Calculated properties

Formula	Space group	Theory	Remark	Result	expt.
Au4Cr	No. 87	DFT-HSE06	not the ground state	density of states within about 0.2 eV of the Fermi energy 0.294 states/eV per atom; spin polarisation of the electronic states near the Fermi level 9.42 %; largest local magnetic moment (spin contribution) 4.133 Bohr magnetons	ordered moment = 3.2 μB (Au4X structure, for Cr, literature magnetic measurement)
TlAuScLi	No. 216	DFT-HSE06	-	calculated E_gap 0.27 eV	-
ScHf3Zr2	P-62m	PET-OMat-S (machine-learned potential)	-	formation enthalpy -0.01 eV atom⁻¹	-
SnSr2Te3Se	No. 40	MACE-MPA-0 (machine-learned potential)	-	minimum optical phonon frequency ω_min at the Γ point (imaginary modes negative) 16.30 cm⁻¹	-